Calculated properties

According to r²SCAN+rVV10, Cs$_{4}$SiTe$_{4}$ (P$\bar{4}$3m) has a shear modulus μ of 6 GPa and a Young's modulus of 15 GPa. At the r²SCAN+rVV10 level, La$_{2}$TiAu$_{4}$O$_{2}$ (Pnma) shows a net magnetization of 0.00 Bohr magnetons per atom. According to DFT (r2SCAN), the (102) surface plane of ZrFeCo$_{4}$Al$_{2}$ (I4$_{1}$/amd) has a γ$_{surf}$ of 2.23 J/m². At the r²SCAN+rVV10 level, ZnIn$_{2}$SnSb$_{4}$ (P$\bar{4}$2c) shows a mean atomic volume of 32.8 Å^3/atom. According to hybrid DFT (HSE06), stannite copper zinc silicon sulfide (I$\bar{4}$2m) has a net magnetization of 0.00 Bohr magnetons per atom. At the r²SCAN+U level, MgTi(BO3)2 (R-3) shows a mean atomic volume of 9.1 Å^3/atom. According to DFT (r2SCAN), the (111) surface plane of tellurium trioxide (Fddd) has an ionization potential of 9.17 eV. According to r²SCANh, silver antimonate (F$\bar{4}$3m) has a computed E$_{g}$ (direct) of 1.84 eV, a mass density of 6.85 g cm⁻³ and a formation energy ΔE$_{cp}$ relative to the most competing phases of -65 meV atom⁻¹. Experiment gives AgSbO3 (Fd-3m) a band gap of 2.3 eV (powder, spectroscopic ellipsometry). According to r²SCAN+U, Ni$_{2}$MoO$_{5}$ (Ama2) has a computed bandgap of 1.75 eV. At the DFT (r2SCAN) level, the (20-23) surface of CoRu (P63/mmc) shows a WF of 4.63 eV. According to DD-r²SCANH with spin-orbit coupling, orthorhombic Pb3O4 (Pbam) has a computed bandgap of 2.63 eV. As measured, Pb3O4 (P42/mbc) has a band gap of 2.1 eV (n-type). According to r²SCAN+U, CuMnAsO$_{4}$ (Cmcm) has a mass density of 5.21 g cm⁻³ and a formation energy ΔE$_{cp}$ relative to the most competing phases of 19 meV atom⁻¹. At the DFT (r2SCAN) level, Ca$_{3}$Zn$_{2}$S$_{5}$ (Pmn2$_{1}$) shows a net magnetization of 0.00 Bohr magnetons per atom. According to r²SCAN+rVV10, MnIrGe (Pnma) has a mass density of 11.80 g cm⁻³, a formation energy ΔE$_{cp}$ relative to the most competing phases of 11 meV atom⁻¹, an atomisation energy per atom of 5.45 eV per atom and a density of states at the Fermi energy of 0.23 per eV per atom. According to hybrid DFT (HSE06), half-Heusler LiMgBi has a computed bandgap of 0.72 eV. In experiments on it, the band gap is 0.4 eV (antifluorite type). At the r²SCAN+U+rVV10 level, NiNbF8 (P-1) shows a formation enthalpy of -2.72 eV per atom.